At the a calculation of Ce³⁺'s light (PBEsol ΔSCF and a learned potential's force constants) level, tetragonal Al₄CaGd₂O₁₂Si (I4₁/acd) shows a width of each of the two Ce³⁺ emission bands at 300 K of 231 meV.

According to a calculation of Ce³⁺'s light (r2SCAN+U ΔSCF and a learned potential's force constants), rhombohedral B₂O₆Sr₃ (R3̄c) has a width of each of the two Ce³⁺ emission bands at 300 K of 256 meV.

At the a calculation of Ce³⁺'s light (r2SCAN+U ΔSCF and a learned potential's force constants) level, tetragonal Ba₂Br₂H₅Na₂Rb (I4/mmm) shows a width of each of the two Ce³⁺ emission bands at 300 K of 382 meV.

At the a calculation of Ce³⁺'s light (r2SCAN+U ΔSCF and a learned potential's force constants) level, tetragonal La₃N₁₁Si₆ (P4bm) (site: La1) shows a width of each of the two Ce³⁺ emission bands at 300 K of 268 meV.

According to a calculation of Ce³⁺'s light (r2SCAN+U ΔSCF and a learned potential's force constants), Sr2LaAlO5 (Ima2) has a width of each of the two Ce³⁺ emission bands at 300 K of 291 meV.

At the a calculation of Ce³⁺'s light (PBEsol ΔSCF and a learned potential's force constants) level, monoclinic Al₇Ca₂Gd₄NO₂₃Si₃ (C2) (site: Gd4) shows a width of each of the two Ce³⁺ emission bands at 300 K of 240 meV.

According to a calculation of Ce³⁺'s light (r2SCAN+U ΔSCF and a learned potential's force constants), takedaite (B₂Ca₃O₆) has a width of each of the two Ce³⁺ emission bands at 300 K of 239 meV.

At the a calculation of Ce³⁺'s light (r2SCAN+U ΔSCF and a learned potential's force constants) level, YAl3Se6 (P-31c) shows a width of each of the two Ce³⁺ emission bands at 300 K of 149 meV.

According to a calculation of Ce³⁺'s light (r2SCAN+U ΔSCF and a learned potential's force constants), monoclinic FLaMgO₄Si (C2/c) has a width of each of the two Ce³⁺ emission bands at 300 K of 225 meV.

According to a calculation of Ce³⁺'s light (PBEsol ΔSCF and a learned potential's force constants), Al₅Gd₃O₁₂ garnet has a width of each of the two Ce³⁺ emission bands at 300 K of 245 meV.

At the a calculation of Ce³⁺'s light (r2SCAN+U ΔSCF and a learned potential's force constants) level, orthorhombic Al₂S₄Sr (Fddd) shows a width of each of the two Ce³⁺ emission bands at 300 K of 121 meV.